Simulation summary

orthorhombic TaNbRu5Rh (Pmm2, no. 25) by AM05 => V/N 14 Å³ per atom
Ni (P63/mmc) by LDA => V/N 10 Å³ per atom [experiment: Ni (Fm-3m): volume 10.94 Å³/atom (diffraction)]
tetragonal RbCa2AsSe (I-4m2, no. 119) by PBEsol => V/N 39 Å³ per atom
alpha-Ti (P63/mmc), +1.5% uniaxial strain along [0001] by PET-OMAD-S (machine-learned potential) => V/N 17 Å³ per atom [experiment: unstrained Ti (P63/mmc): volume 17.64 Å³/atom (diffraction)]
Pt3NiAl4 (R3), +1% biaxial strain in the (0001) plane by PET-OMAD-S (machine-learned potential) => V/N 14 Å³ per atom
PdTe2 (P-3m1), +2.4% biaxial strain in the (0001) plane by r2SCAN => V/N 26 Å³ per atom [experiment: unstrained PdTe2 (P-3m1): volume 23.90 Å³/atom (113 K, diffraction)]
CeO2 (I41/amd) by r2SCAN => V/N 18 Å³ per atom [experiment: CeO2 (Fm-3m): volume 13.19 Å³/atom (295 K, diffraction)]
trigonal ordered NbS1.25Se0.75 (P3m1, no. 156), (0001)-plane biaxial strain: +1% by GFN1-xTB (tight binding) => V/N 17 Å³ per atom
triclinic Li3AlAs2Mo2O14 (P-1, no. 2), uniaxial strain ∥ [001]: +2.4% by PBE => V/N 12 Å³ per atom [experiment: unstrained Li3AlAs2Mo2O14 (P-1): volume 11.31 Å³/atom (298 K, diffraction)]
AgAsBr4 (C2/m) by MACE-MPA-0+D3(BJ) (machine-learned potential) => V/N 28 Å³ per atom
V12AlSn3 (Pmmm), at 5 GPa by PBE => V/N 15 Å³ per atom
cubic perovskite cesium cadmium fluoride (Pm-3m, no. 221), uniaxial strain ∥ [001]: +3.6% by PBEsol+D3(BJ) => V/N 18 Å³ per atom
tetragonal ThPt2Si2 (P4/nmm, no. 129), (001)-plane biaxial strain: -1% by r2SCAN => V/N 18 Å³ per atom
rhombohedral CuIn (R-3m, no. 166) by PBEsol => V/N 17 Å³ per atom
monoclinic Ti2PdNiSi4 (Pm, no. 6), uniaxial strain ∥ [001]: +1.2% by PBEsol => V/N 14 Å³ per atom
Mo3TiN4 (R-3m) by PBEsol => V/N 10 Å³ per atom
tetragonal Pb2FeNbO6 (P4/mmm, no. 123), (100)-plane biaxial strain: -1% by PBE => V/N 13 Å³ per atom
orthorhombic PdCd2Zn (Pmm2, no. 25) by revPBE => V/N 18 Å³ per atom
trigonal Ru3Co6Cu5 (P3m1, no. 156), uniaxial strain ∥ [0001]: -1% by PBEsol => V/N 11 Å³ per atom
tetragonal MoGeO4 (I-4m2, no. 119), under 6 GPa by r2SCAN+rVV10 => V/N 11 Å³ per atom
LaHg2 (P6/mmm), -2% biaxial strain in the (0001) plane by r2SCAN => V/N 26 Å³ per atom [experiment: unstrained LaHg2 (P6/mmm): volume 25.83 Å³/atom (diffraction)]
rhombohedral Lu4IrAuAg2 (R-3m, no. 166), uniaxial strain ∥ [0001]: -1.2% by PBEsol => V/N 20 Å³ per atom
Sn3Ge3N8 (R-3m), +0.75% biaxial strain in the (0001) plane by SevenNet-0 (machine-learned potential) => V/N 12 Å³ per atom
orthorhombic NbW2MoSi8 (Cmmm, no. 65), (100)-plane biaxial strain: -3% by PET-OMat-S (machine-learned potential) => V/N 13 Å³ per atom
hexagonal HfMoS4 (P-6m2, no. 187) by r2SCAN+D3(BJ) => V/N 20 Å³ per atom
briartite (Cu2FeGeS4) by PET-OMat-S (machine-learned potential) => V/N 19 Å³ per atom [experiment: volume 18.63 Å³/atom (diffraction)]
tetragonal scandium phosphate (I-4, no. 82) by PBE => V/N 22 Å³ per atom [experiment: ScPO4 (I41/amd): volume 10.43 Å³/atom (diffraction)]
Ba4P2FCl (C2/m), +1% biaxial strain in the (010) plane by PBEsol => V/N 32 Å³ per atom
trigonal ordered AlTe0.25Se0.5S0.25 (P3m1, no. 156) by SevenNet-0+D3(BJ) (machine-learned potential) => V/N 25 Å³ per atom
monoclinic ordered AlTa0.5Nb0.5O4 (Cm, no. 8) by PBEsol => V/N 12 Å³ per atom
Zr2N (P42/mnm), +2.4% uniaxial strain along [001] by PBEsol => V/N 16 Å³ per atom
MgAl (R-3m) by PET-OMat-S (machine-learned potential) => V/N 19 Å³ per atom